First-principles data

We ran r²SCAN+rVV10 on ordered CuTe0.5Se0.5 in P4mm and found that its spectral width of the transparent region above the lowest plasmon frequency is 0.00 eV, its width of the energy window where the principal components of Re ε differ in sign is 0.00 eV, its chroma C* is 60, its perceptual lightness L* is 79, its colour coordinate a* is 20 and its b* component in CIE L*a*b* color space is 57.

We ran HSE06 with spin-orbit coupling on VAg2KS4 in I-42m and found that its calculated band gap is 0.6 eV.

When Ru2Y4Sb3 in P-3m1 is calculated with a learned potential, which relaxed it where DFT didn't, the relaxed volume (MLIP only) is 25.80 Å3/atom, the ML-potential formation energy at its own relaxed geometry is -0.845 eV atom⁻¹ and the energy above hull after MLIP-only relaxation is 156 meV per atom.

When GaMn3B in Pm-3m is calculated with r2SCAN, the heat of formation is -0.1 eV atom⁻¹.

We ran AMSET (r²SCAN's bands fitted to HSE06's, with spin-orbit coupling) on GaPN2 in Pc (temperature: 300, bands: hse06, carriers: holes, doping: 19) and found that its Seebeck coefficient calculated with AMSET at 300 K and a hole concentration of 10¹⁹ cm⁻³ is 200 μV K⁻¹, its AMSET-calculated p-type power factor maximized over carrier concentration at 300 K is 6.6 μW/(cm K²) and its maximum p-type thermoelectric figure of merit at 300 K (assumed κL) is 0.17.

When Ag2BrCl in P4mm is calculated with r2SCAN, the electron density-of-states effective mass is 0.25 m_0, the minimum directional electron effective mass is 0.25 m_0, the m*e along the heaviest axis is 0.28 m_0, the energy separation to the next conduction band at the CBM is 1.81 eV, the hole DOS mass is 3.95 m_0 and the effective hole mass mh* along the direction of smallest mass is 1.30 m_0.

We ran HSE06 on Ba6N3HBr2 in P-3m1 and found that its calculated smallest valence-to-conduction band separation at the same k-point is 1.97 eV.

When Hf3H2F10 in P-1 is calculated with r2SCAN, the mass per unit volume is 6.84 g/cm3, the energy relative to the most stable decomposition products is 56 meV per atom and the atomisation energy per atom is 5.56 eV atom⁻¹.

We ran a learned potential, which relaxed it where DFT didn't on LuSc6Rh3 in P4/mmm and found that its relaxed volume (MLIP only) is 20.07 Å3/atom, its ML-potential formation energy at its own relaxed geometry is -0.596 eV atom⁻¹ and its energy above hull after MLIP-only relaxation is 54 meV per atom.

When PbBrF in P4/nmm is calculated with rev-vdW-DF2, the volume is 22 Å3/atom. In the lab, it shows a volume of 22.10 Å³/atom (diffraction).

When Ca2Mg12Sn7 in P-6 is calculated with r2SCAN, the mass per unit volume is 3.82 g/cm3, the atomisation energy per atom is 2.60 eV atom⁻¹ and the total DOS at the Fermi energy is 0.181 per eV per atom.

When Th3P2N2 in R-3m is calculated with r2SCAN, the magnetic moment per atom is 0.0 Bohr magnetons per atom.

We ran r2SCAN on Hg2Pt2La in I4/mmm and found that its mass per unit volume is 13.77 g/cm3, its energy relative to the most stable decomposition products is 84 meV per atom, its atomisation energy per atom is 3.89 eV atom⁻¹ and its total DOS at the Fermi energy is 0.49 per eV per atom.

When β-MgH2 in Pa-3 (carriers: holes) is calculated with PBEsol, with HSE06's band energies, the μh (best axis, full matrix elements) is 56 cm²/(V s), the weighted hole mobility μ(m*_DOS/me)^(3/2) is 32 cm²/(V s), the momentum scattering time of holes is 22 fs, the abs(S) at nh = 10¹⁸ cm⁻³ (same model) is 390 μV K⁻¹, the acoustic-phonon contribution to the hole resistivity, to the nearest 5% is 5 % and the valence-band DOS mass m*_DOS based on HSE06 band energies is 0.68 m_0.

We ran r²SCAN+D4 on N2O4Cl2F4 in P1 and found that its heat of formation is -0.5 eV atom⁻¹.

We ran r2SCAN on CaZn in Pm-3m and found that its mass per unit volume is 3.59 g/cm3, its atomisation energy per atom is 2.01 eV atom⁻¹ and its total DOS at the Fermi energy is 0.60 per eV per atom. When CaZn (CrB type, Cmcm) is measured, the density is 3.23 g/cm³ (X-ray density, X-ray diffraction).

When Ga2IrCe in Cmcm is calculated with r2SCAN (remark: the magnetic order is undecided), the magnetic moment per atom is 0.0 Bohr magnetons per atom.

When Zr2VO9P in Aem2 is calculated with PBEsol, the mass per unit volume is 3.75 g/cm3.

When Pd4LaNa in F-43m is calculated with r2SCAN, the mass per unit volume is 8.62 g/cm3, the energy relative to the most stable decomposition products is -23 meV per atom, the atomisation energy per atom is 4.20 eV atom⁻¹ and the total DOS at the Fermi energy is 0.51 per eV per atom.

We ran vdW-DF3-opt2 on TaAgS3 in Cmcm and found that its mass per unit volume is 6.95 g/cm3, its energy relative to the most stable decomposition products is -24 meV per atom and its total DOS at the Fermi energy is 0.04 per eV per atom. Experiment gives TaAgS3 (phase not stated) a density of 6.82 g/cm³ (orthorhombic, layered).

We ran r2SCAN on Al3MoB8 in Cmmm and found that its volume is 8 Å3/atom.

We ran r²SCAN, averaged at 300 K on Ti2NaN3 in Cmcm and found that its mean hole effective mass mh* is 0.19 m_0.

When ScAgSe2 in R-3m is calculated with r²SCAN+rVV10, the lowest optical phonon frequency is 55 1/cm, the highest zone-centre phonon wavenumber with the longitudinal-optical (LO) correction is 286 1/cm and the Ag vibrational wavenumber (in phase with its own images) is 59 1/cm.

We ran HSE06 on AlMgTe2Br in P3m1 and found that its calculated smallest valence-to-conduction band separation at the same k-point is 2.03 eV.

We ran r²SCAN, averaged at 300 K on β-As2Te3 in R-3m and found that its mean hole effective mass mh* is 0.15 m_0. In experiments on As2Te3 (monoclinic, P21/c), the hole mass is 0.5 m_e (density-of-states).

We ran r2SCAN on SrPd3H2 in R-3m and found that its calculated band gap is 0.0 eV.

We ran r²SCAN+rVV10 on Li2GeTe2 in P-3m1 and found that its energy relative to the most stable decomposition products is 75 meV per atom.

When NaK5C6O18 in P1 is calculated with PBEsol, the volume is 15 Å3/atom.

We ran AMSET in r²SCAN on RbInO2 in R-3m (temperature: 300, carriers: electrons, doping: 19) and found that its Seebeck coefficient calculated with AMSET at 300 K and an electron concentration of 10¹⁹ cm⁻³ is -136 μV K⁻¹.

We ran optB86b-vdW on Bi2TeBr in R-3m and found that its volume is 35 Å3/atom.

We ran r²SCAN+rVV10 with independent particles and r²SCAN+rVV10's gap on CsSiBr3 in R3m and found that its independent-particle electronic dielectric constant is 5.45 and its polarization anisotropy of the absorption onset is 0.16 eV.

When Cs2TeI4 in P4/mmm is calculated with r²SCAN, of the electrons alone, at long wavelengths, the double refraction is 0.403 and the n is 1.923.